Simulation summary

When ZnMgCl4 (C2/m, no. 12) is calculated with LDA (remark: doubtful), the direction-averaged hole mass m_h (harmonic mean) is 1.287 m_e.
We ran PBEsol on GdRu2Ge2 (I4/mmm) (+0.5% biaxial strain in the (001) plane) and found that its lattice parameter along the a axis is 4.233 angstrom, its lattice parameter c is 9.802 angstrom, its mass density is 9.543 g/cc, its mean nearest-neighbor separation is 2.583 angstrom, its minimum first-shell distance around Gd is 3.238 angstrom and its maximum first-shell bond length around gadolinium is 3.621 angstrom. Experiment gives unstrained GdRu2Ge2 (I4/mmm) a = 4.232, c = 9.88 Å (single crystal, 300 K, single-crystal X-ray diffraction).
We ran HSE06 on SnSi3 (P3m1, no. 156) (+2.4% uniaxial deformation along [1-100]) and found that its computed E_g is 0.37 eV.
When NiPt2CoGe4 (Pm, no. 6) (+0.8% uniaxial deformation along [100]) is calculated with PET-OMat-S (machine-learned potential), the V/N is 15.2 Å³ per atom.
When LiPTeO6 (Imma, no. 74) is calculated with r2SCAN+D3(BJ)-ATM, the enthalpy of formation is -1.59 eV per atom.
When an isolated sheet of GeSb2Se4 is calculated with r2SCAN (remark: doubtful), the valence band maximum below the vacuum level is 4.94 eV.
We ran PBE on an isolated sheet of BiMnSbSe4 and found that its computed E_g is 0.38 eV.
We ran r2SCAN+rVV10 on Pb3Na (P4/mmm, no. 123) (-2.25% (110) biaxial strain) (remark: doubtful) and found that its electronic DOS in a window of about ±0.2 eV centered on the Fermi energy is 0.466 states/eV per atom, its mean Fermi velocity ⟨v_F⟩ is 6.172 10⁵ m/s and its strain energy per atom is 4.157 meV atom⁻¹.
We ran LDA on CuAl (R-3m, no. 166) (remark: doubtful) and found that its mean Fermi velocity ⟨v_F⟩ is 7.774 10⁵ m/s.
When BiSrO2Cl (Cmcm, no. 63) is calculated with PBE, the computed minimum direct band gap is 3.553 eV. When BiSrO2Cl (Cmcm) is measured, the band gap is 3.5 eV (powder).
We ran MS2 on ScPb2NbO6 (Amm2) (-1.5% biaxial strain in the (001) plane) (remark: doubtful) and found that its electron effective mass m* is 0.35 m_e.
When Pd3IrEu2Si4 (C222, no. 21) is calculated with PBE+U, the max. atomic spin moment m_s is 6.680 μ_B.
We ran PBEsol on marcasite iron disulphide and found that its electron effective mass m* is 1.43 m_e.
We ran PET-OMAD-S+D3(BJ) (machine-learned potential) on a sheet of PtTe2 and found that its wavenumber of the lowest-lying optical phonon at the Brillouin zone centre (negative if imaginary) is 129.3 cm-1.
When Ni3CoSi2 (P2_1/m, no. 11) (+3.6% (001) biaxial strain) is calculated with PBEsol, the maximum first-shell bond length around silicon is 2.879 angstrom and the strain component in the direction normal to (001) is -2.998 %.
We ran PBE+D3(BJ) on MoW2NbS8 (P3m1, no. 156) (-3% (0001) biaxial strain) and found that its computed E_g is 0.00 eV.
When InZr2S3 (P-3m1, no. 164) (under 1.5 GPa pressure) is calculated with LDA, the electronic DOS in a window of about ±0.2 eV centered on the Fermi energy is 0.442 states/eV per atom.
We ran PBEsol on Sn2Cu (I4/mmm, no. 139) and found that its enthalpy of formation is 0.06 eV per atom.
When Ru9Nb2Ta (Cmmm, no. 65) (+1.6% biaxial strain in (100), no Poisson relaxation) is calculated with r2SCAN, the electronic DOS in a window of about ±0.4 eV centered on the Fermi energy is 1.132 states/eV per atom, the strain energy per atom is 14.72 meV atom⁻¹ and the mean biaxial stress (tension positive) is 10.15 GPa.
When PbHfSb2S2 (P4mm) is calculated with PET-MAD-S 1.6 (machine-learned potential), the enthalpy of formation is -0.61 eV per atom.
We ran EAM (force field) on AlMg (R-3m, no. 166) (+0.5% uniaxial deformation along [1-100]) and found that its strain energy per atom is 0.077 meV atom⁻¹ and its uniaxial stress (tension positive) is 0.255 GPa.
When Zn5MgO6 (Cm, no. 8) is calculated with MACE-MPA-0 (machine-learned potential), the enthalpy of formation is -1.77 eV per atom.
When In4AlGa3N7P (Pm) is calculated with PBE, the V/N is 14.6 Å³ per atom.
We ran r2SCAN+D3(BJ)-ATM on zincite (zinc(II) oxide) (-1.6% uniaxial deformation along [1-100]) and found that its strain energy per atom is 1.082 meV atom⁻¹ and its uniaxial stress (tension positive) is -1.816 GPa.